r2SCAN predicts that rock-salt HfN (space group Fm-3m) has an electronic density of states near the Fermi level (within about 0.2 eV) of 0.298 states/eV per atom, a mean Fermi speed of 11.13 10⁵ m/s, a Hill shear modulus of 166.7 GPa, a modulus of elasticity (Hill average) of 418.2 GPa, an elastic stiffness c11 of 614.3 GPa and an elastic stiffness c12 of 118.2 GPa. Experimentally, it has a shear modulus of 202 GPa (cubic), a Young's modulus of 411 GPa (rock salt), a C11 of 679 GPa (rock salt) and a C12 of 119 GPa (rock salt).
PBE gives Li2TaNbO6 (space group Amm2) (+1.5% biaxial strain in the (100) plane) a cell volume per atom of 14.7 A^3/atom.
MS2 gives ordered Hf0.75Ti0.25O2 (space group P-42m, No. 111) (using the Hf3ZrO8 cell parameters) (remark: doubtful) a hole effective mass m_h* harmonically averaged over directions of 2.529 m_e.
LDA predicts that LiNbO3-type lithium tantalate has an elastic stiffness c33 of 284.8 GPa and an elastic stiffness c44 of 101.6 GPa. As measured, it has a C33 of 275 GPa (single crystal, 298 K, constant field) and a C44 of 94 GPa (single crystal, 298 K).
LDA (VWN) predicts that Heusler TiCo2Sn (space group Fm-3m, No. 225) (remark: doubtful: the smearing may have much effect on the result) has an electronic density of states near the Fermi level (within about 0.2 eV) of 0.848 states/eV per atom, a mean Fermi speed of 1.935 10⁵ m/s, a spin polarisation near the Fermi level of -14.64 % and a maximum local spin moment of 0.821 Bohr magnetons. Experimentally, it has an ordered moment of 1.03 μB (for Co, Moment per Co).
AM05 gives RbHgF3 (space group Pm-3m, No. 221) ((001)-plane biaxial strain: +3%) a cell volume per atom of 19.8 A^3/atom. Experiment gives unstrained RbHgF3 (Pm-3m) a volume of 17.86 Å³/atom (diffraction).
PBE gives baddeleyite-type titanium dioxide (space group P21/c, No. 14) ((100)-plane biaxial strain: +2%) (remark: doubtful: it includes the strain energy of another functional's geometry) an E_strained − E_unstrained of -6.963 meV/atom.
SevenNet-0 (machine-learned potential) predicts that ZnCo2Ge (space group Fm-3m) has a frequency of the lowest Γ-point optical mode (negative values denote imaginary frequencies) of 154.7 cm⁻¹.
PBEsol gives InBSb2 (space group P-4m2, No. 115) ((001)-plane biaxial strain: +2%) (remark: doubtful) an electronic density of states near the Fermi level (within about 0.2 eV) of 0.130 states/eV per atom.
SevenNet-0 (machine-learned potential) gives GaC2N (space group P2221, No. 17) (remark: doubtful: it relaxed to a cell whose proportions differ from the given one's by over 8%) a θ_D from the mean sound velocity of 805.9 K.
PBEsol predicts that Mg2AlNbS6 (space group R3, No. 146) (remark: doubtful) has an average electron effective mass of 0.75 m_e.
SevenNet-0 (machine-learned potential) gives Sr2F3Cl (space group R3m) a K_0 of 42 GPa.
PBEsol gives FePtPd6 (space group P4/mmm, No. 123) (using the FePtNi6 cell parameters) an average nearest-neighbor distance of 2.472 angstrom and a Pd-site bond length averaged over the 12 nearest neighbours of 2.507 angstrom.
HSE06@PBE gives ordered Ge0.25Si0.75O2 (space group C2, No. 5) (+2% (001) biaxial strain, out-of-plane dimension fixed) a calculated minimum direct band gap of 6.497 eV.
WC gives CuAu-type copper indium diselenide (+2% (001) biaxial strain, out-of-plane dimension fixed) a frequency of the lowest Γ-point optical mode (negative values denote imaginary frequencies) of 54.10 cm⁻¹.
RPBE gives ScInO3 (space group R3c, No. 161) a cell volume per atom of 13.0 A^3/atom.
PBEsol predicts that YIn2N3 (space group C2/c, No. 15) ((001)-plane biaxial strain: -1.5%) has an E_strained − E_unstrained of 7.077 meV/atom and an average in-plane stress (σ_xx + σ_yy)/2 (tensile > 0) of -5.699 GPa.
PBE gives CdVO2Se (space group P4/mmm, No. 123) (remark: doubtful: it includes the strain energy of another functional's geometry) an E_form of -1.28 eV atom⁻¹.
GW (G0W0@PBE) gives rock-salt cesium chloride (space group Fm-3m, No. 225) a calculated energy band gap of 7.55 eV. In experiments on CsCl (Pm-3m), the band gap is 8.3 eV.
PBE0@PBE gives B3As2Sb (space group Imm2, No. 44) (Imm2-ordered) a calculated energy band gap of 2.05 eV.
PET-OMat-S (machine-learned potential) predicts that ordered Sn0.1Si0.4Ge0.5 (space group Cm, No. 8) has a cell volume per atom of 23.4 A^3/atom.
SevenNet-0 (machine-learned potential) gives BaCaTi2O6 (space group Fm-3m, No. 225) ((111)-plane biaxial strain: +1.5%) an E_strained − E_unstrained of 5.743 meV/atom and an average in-plane stress (σ_xx + σ_yy)/2 (tensile > 0) of 4.848 GPa.
rev-vdW-DF2 gives TlGaSeTe (space group R3m, No. 160) an E_form of -0.22 eV atom⁻¹.
PBE+D3 gives cubic CsPbF3 (space group Pm-3m) (+1.5% biaxial strain in the (001) plane) a cell volume per atom of 23.8 A^3/atom. When unstrained CsPbF3 (Pm-3m) is measured, the volume is 21.77 Å³/atom (diffraction).